Computed values

zinc-blende AlP (F-43m), (110) surface, 7.7 Å film by LDA => surface formation energy 1.1 J m⁻²
hcp Pb (P63/mmc), (10-10) surface, 14.9 Å film by LDA => density of states N(E) averaged over approximately E$_F$ ± 0.2 eV 0.466 states/eV per atom
MnSSe (P2/m), atomically thin sheet, 2 layers by rev-vdW-DF2 => E$_{vac}$ − E$_F$ 5.5 eV
PtCo, (110) thin film, about 11 Å thick by PBEsol => E$_{vac}$ − E$_F$ 5.2 eV
NbTa$_5$N$_6$ (P-6), neutral missing Ta atom (site 3 of 4), 36-atom cell, from the pure elements by LAK (remark: doubtful: it includes the strain energy of another functional's geometry) => ΔE$_f$ 3.4 eV
Mg3Zn5O8 (Imm2), La substituting for Mg (site 2 of 3), 1 in 6 by PBE => energy of substitution -0.1 eV
SnGeS2Se2, Ga substituting for Ge in a sheet, 16.7% Ga by PBEsol (remark: doubtful) => E$_{vac}$ − E$_F$ 6.1 eV
Ti$_2$CaO$_4$ (Cmcm) by revPBE => formation enthalpy -2.9 eV atom⁻¹
CdZn5O6 (P3m1), neutral Zn vacancy (site 3 of 5), 36-atom cell by PBEsol0 (remark: doubtful: the moment doesn't fit the electron count, so bands are partly filled on this k-mesh) => calculated maximum gap around the Fermi energy 0.588 eV, calculated HOMO-LUMO gap 0.000 eV, total spin moment per cell 1 μB, maximum atom-resolved spin moment 0.412 μB
MoSeTe (P63mc), sheet, 1 layer by r2SCAN (remark: doubtful) => electron affinity 4.3 eV
NiPtSi$_2$ (Pmn2$_1$), (100) facet, 3.5 Å film by PBEsol => density of states N(E) averaged over approximately E$_F$ ± 0.2 eV 0.621 states/eV per atom
NiPdSi$_4$ (R-3m), neutral antisite Ni on the Si sublattice (10-fold site), 24-atom cell, from the pure elements by PET-OMat-S (machine-learned potential) (remark: doubtful: it relaxed to a cell whose proportions differ from the given one's by over 8%) => ΔE$_f$ -0.7 eV
WS2 (P63/mmc), sheet, 4 layers by HSE06@PBE => calculated electronic band gap 1.5 eV; vs measured: WS2 (2H monolayer, P63/mmc): optical gap = 2.02 eV (monolayer, film, 80 K, photoluminescence)
AlInO$_3$ (R32), neutral antisite Al on the In sublattice, 40-atom cell, from the pure elements by PBEsol => ΔE$_f$ -3.4 eV
Ni$_3$Cu, (111) thin film, about 8 Å thick by PBEsol => E$_{vac}$ − E$_F$ 5.2 eV
TlAlPAs (Pmm2), Si substituting for P, 1 in 8 by PBEsol => cell parameter a 4.097 Å, lattice parameter b 4.137 Å, lattice parameter c 5.878 Å, mean distance between the dopant and its 4 nearest neighbours 2.504 Å, lattice volume change on a per-atom basis 0.535 %
AlBP2 (C2/m), (100) surface, 11.7 Å film by PBE+D3 => E$_{vac}$ − E$_F$ 5.5 eV
WTa$_4$C$_5$ (Immm) by PBEsol => formation enthalpy -0.5 eV atom⁻¹
Ba2AgSb (Fm-3m), (110) surface, 5.9 Å film by PBE => ⟨d$_{NN}$⟩ 3.452 Å, geometric slab thickness excluding atomic radii 2.878 Å, minimum interatomic distance 3.431 Å
Sc4GaN5 (R-3m) by SevenNet-l3i5+D3(BJ) (machine-learned potential) => V/N 11 Å^3/atom
NbTaC (P3m1), vanadium incorporated on the Nb sublattice, 16.7% V by PBEsol => density of states N(E) averaged over approximately E$_F$ ± 0.4 eV 0.406 states/eV per atom
Al$_3$Cu$_2$ (P-3m1), (10-10) facet, 10.8 Å film by PBEsol => density of states N(E) averaged over approximately E$_F$ ± 0.2 eV 0.396 states/eV per atom
CuLiHBr (R3m), (11-20) facet, 5.6 Å film by PBEsol => electron affinity 2.9 eV
ordered CoAs$_{0.5}$Sb$_{0.5}$ (Cm), (010) facet, 16.4 Å film by SevenNet-0 (machine-learned potential) => surface formation energy 0.9 J m⁻²